HSE06+D3(BJ) gives Hf₃VTe₈ in R3̄m a computed band gap of 0.00 eV.
Measurements on unstrained HfN (Fm-3m) find a band gap of 0 eV (a metal, no gap). WC predicts that rock salt hafnium nitride (uniaxial strain ε = +1.2% along [111]) has a computed band gap of 0.00 eV.
HSE06 predicts that Ti₃GeN₂ in P6₃/mmc has a computed band gap of 0.00 eV.
PBEsol predicts that Zr₂ScFe₂Cu in I4mm (under biaxial strain of +2.4% in the (110) plane) has a computed band gap of 0.00 eV.
r2SCAN+rVV10 predicts that Cd₂SnCuSe₄ in Imm2 has a computed band gap of 0.00 eV.
optPBE-vdW gives Ni₈CuAu₃ in P6̄m2 a computed band gap of 0.00 eV.
PBEsol gives Fe3Pt2 in I4/mmm a computed band gap of 0.00 eV.
HSE06@PBE predicts that Sr2BiTaO6 in Amm2 has a computed band gap of 4.44 eV.
HSE06 predicts that Ga₆P₃AsSb₂ in P3m1 has a computed band gap of 0.37 eV.
DD-RSH-CAM gives C₅FeSe₅ in C2/c (under biaxial strain of +2% in the (100) plane) a computed band gap of 2.68 eV.
evGW0@r2SCAN gives C₁₀H₁₀O₄Te₂ in P1̄ (under 0.5 GPa) a computed band gap of 4.80 eV.
Experimentally, unstrained Mo3Al2C (P4132) has a band gap of 0 eV (a metal, no gap). r2SCAN gives Mo3Al2C in P4132 (-0.8% uniaxial strain along [111]) a computed band gap of 0.00 eV.